DFT results

According to PET-OMat-S (machine-learned potential), BiLi2K in Pmmn, no. 59 has a volume of 29.8 Å³/atom.

According to DFT (LDA), AlLuBr2Cl4 in P1, no. 1 (remark: doubtful) has a hole mass (harmonic mean over directions) of 2.546 m_e.

At the SCC-DFTB (tight binding) level, C in Fd-3m, no. 227 (-2.4% biaxial strain in the (110) plane) shows a volume of 5.4 Å³/atom. When unstrained C (Fd-3m) is measured, the volume is 5.67 Å³/atom (323 K, diffraction).

At the DFT-PBEsol level, SnZnAg2S4 in I-42m, no. 121 shows a density of 4.927 g/cm³, a mean distance to the nearest neighbour of 2.391 Å, a lattice constant a of 5.474 Å, a lattice constant c of 11.88 Å and a mean distance from the Zn site to its 4 nearest neighbours of 2.341 Å. When SnZnAg2S4 (I-42m) is measured, a = 5.786, c = 10.829 Å (pirquitasite, stannite type). When SnZnAg2S4 (pirquitasite, I-4) is measured, the density is 4.822 g/cm³ (X-ray density, natural mineral).

At the DFT (LDA) level, MnHfBr6 in R-3 shows a calculated band gap of 1.54 eV.

At the DFT (LDA) level, RhBiI6 in C2, no. 5 shows a hole mass (harmonic mean over directions) of 1.027 m_e.

At the MACE-MPA-0+D3(BJ) (machine-learned potential) level, Na2LaBiTeS3 in Pm (+0.5% uniaxial strain along [001]) shows an energy relative to the unstrained cell of 0.112 meV/atom and a uniaxial stress, positive in tension of 0.273 GPa.

At the DFT (r2SCAN) level, VWAl in I4mm shows a volume of 14.7 Å³/atom.